Simulation summary

With PBE, we obtain for Zr$_2$N$_2$O (#1) (under uniaxial strain of -4.5% in the [001] direction) (remark: doubtful) a hole effective mass (harmonic mean over directions) of 0.957 m₀.
Calculations on TaTi$_2$C$_2$Si (#186) ((0001)-plane biaxial strain: +0.75%) with PBE yield a V/N of 12.4 Å^3/atom.
With EAM (force field), we obtain for FeCoPd (P3m1) a lowest ω$_{opt}$(Γ) (< 0 if imaginary) of 87.32 cm^-1.
With MACE-MPA-0 (machine-learned potential), we obtain for M'-TaYO$_4$ (Pc before optimization) a ΔE$_f$ of -3.43 eV/atom. In the lab, it shows a formation enthalpy of -2067 kJ/mol, or -3.571 eV/atom (M' monoclinic, powder, 298 K, oxide melt solution calorimetry with literature oxide enthalpies).
Calculations on Pd ((110)-plane biaxial strain: -3%) with PBEsol yield a density of states N(E) averaged over approximately E$_F$ ± 0.2 eV of 1.923 states/eV per atom, an average Fermi velocity of 3.307 10⁵ m/s, an E(ε) − E(0) of 19.81 meV atom⁻¹ and a ⟨σ$_∥$⟩ (tension positive) of -7.515 GPa.
Calculations on Sr2ZrHfO6 (Pmm2) (on the lattice of Sr2ZrTiO6) with vdW-DF-C09 yield a computed E$_g$ (direct) of 3.934 eV.
With PBE, we obtain for a freestanding sheet of CdI$_2$ a ΔE$_f$ of -0.83 eV/atom.
Calculations on Sr2CuO2Br2 (I4/mmm) (+0.75% uniaxial strain along [001]) with r2SCAN+D3(BJ) yield a computed band gap of 0.00 eV.
Calculations on In$_3$ScO$_6$ (#146) (under uniaxial strain of +1% in the [11$\bar{2}$0] direction) with LDA yield an E(ε) − E(0) of 0.703 meV atom⁻¹ and an axial stress under uniaxial loading (tensile positive) of 2.009 GPa.
With PBE, we obtain for ordered Sn$_{0.75}$Si$_{0.25}$O$_2$ (#148) ((0001)-plane biaxial strain: +1%) a hole effective mass (harmonic mean over directions) of 2.109 m₀.
With GFN1-xTB (tight binding), we obtain for In4GaYN6 (Cm) an incompressibility of 61 GPa.
Calculations on ZnSiN$_2$ (#156) ((0001)-plane biaxial strain: -0.75%) with PBEsol yield an a-axis lattice constant of 3.021 Å, a unit cell dimension c of 5.228 Å, a density of 4.882 g/cm^3, a mean nearest-neighbour (NN) spacing of 1.776 Å, a minimum first-shell coordination distance d$_{min}$ of Zn of 1.934 Å and a longest Zn bond length in the first coordination shell of 2.079 Å.
Calculations on AlGa$_2$N$_3$ (#156) (under uniaxial strain of +3% in the [11$\bar{2}$0] direction) with r2SCAN+D3(BJ) yield a computed E$_g$ (direct) of 2.657 eV. When AlGa2N3 (alloy, P63mc) is measured, the band gap is 4.09 eV (film, photoluminescence peak).
With LDA, we obtain for AlAuTe$_2$ (#164) a density of states N(E) averaged over approximately E$_F$ ± 0.2 eV of 0.351 states/eV per atom and an average Fermi velocity of 7.056 10⁵ m/s.
With PBE+D3(BJ), we obtain for SnNbS$_2$Se$_2$ (#156) a ΔE$_f$ of -0.55 eV/atom.
Calculations on GaInNSb (R3m) with rev-vdW-DF2 yield a density of states N(E) averaged over approximately E$_F$ ± 0.2 eV of 0.210 states/eV per atom.